DFT results

formula & symmetry & system & method & remark & net magnetic moment μ [μB/atom] & lab value \\
\hline
CrMn2Ni & Fm-3m & - & PBEsol & doubtful & 1.02 & - \\
L12 MnNi3 & Pm-3m & +2% uniaxial strain along [001], other dimensions held & PBEsol & - & 1.16 & unstrained Ni0.75Mn0.25 (Pm-3m): saturation moment per atom = 1.02 μB (atomically ordered) \\
FeCo2PdN & P4/mmm & - & PBEsol & - & 1.19 & - \\
TaFeBa2O6 & Fm-3m, no. 225 & - & PBEsol & not the ground state & 0.50 & - \\
Ga2CoNb & P4/mmm, no. 123 & -3% uniaxial strain along [100], other dimensions held & PBEsol & - & 0.06 & - \\
AlCo2Si & Fm-3m, no. 225 & - & HISS & - & 0.36 & - \\
omega-Fe & - & - & HSE06 & - & 3.05 & Fe (bcc α): saturation moment per atom = 2.2 μB \\
In4Co2Fe & I4/mmm, no. 139 & - & LDA (VWN) & doubtful & 0.02 & - \\
Mn2Ge2STe3 & R3m, no. 160 & - & optB88-vdW & not the ground state & 1.23 & - \\
CoCu2I4 & I-42m, no. 121 & - & PBEsol+SOC & - & 0.00 & - \\
Cr2Sr2OSe2F2 & I4/mmm, no. 139 & at 12 GPa & PBEsol+U & - & 0.89 & - \\
Co5Pt & Cmmm & - & r²SCAN & - & 1.66 & - \\
GaNiPdZr & F-43m, no. 216 & on the lattice of ZrPdNiSn & r²SCAN+rVV10 & - & 0.00 & - \\
AlIrPt2Co2 & P4mm, no. 99 & on the lattice of Co2Pt2NiAl & TPSS & - & 0.58 & - \\
RuLaBa2O6 & R-3, no. 148 & - & HLE17 & not the ground state & 0.30 & - \\
ilmenite NiTiO3 & R-3 & -1.5% uniaxial strain along [0001] & PBEsol+U & not the ground state & 0.40 & unstrained NiTiO3 (R-3): saturation moment per atom = 0.446 μB (in a saturating field, 1.5 K, pulsed-field magnetisation) \\
TlCo3Mn2 & Cmmm, no. 65 & on the lattice of Mn2Co3Al & r²SCAN & - & 1.56 & - \\
HgPt2Fe & P4/mmm, no. 123 & on the lattice of FePt2Zn & HSE06 & - & 1.02 & - \\
NiCuV & P-6m2, no. 187 & on the lattice of VPtNi & LDA & doubtful & 0.00 & - \\
Cr2TaSiC4 & P3m1, no. 156 & at 4.5 GPa & r²SCAN & - & 0.45 & - \\
CoMg2O3 & P-3m1, no. 164 & - & HSE06 & - & 0.50 & - \\
NiCrP & P-62m, no. 189 & - & optB88-vdW & - & 0.86 & NiCrP (Pnma): saturation moment per atom = 0.272 μB (polycrystal, 4.2 K, SQUID magnetometry) \\
MnBaO2 & Cmcm, no. 63 & on the lattice of BaCuO2 & PBEsol & - & 0.90 & - \\
CuCo2Nb & Fm-3m, no. 225 & on the lattice of NbCo2Al & LAK & - & 0.75 & - \\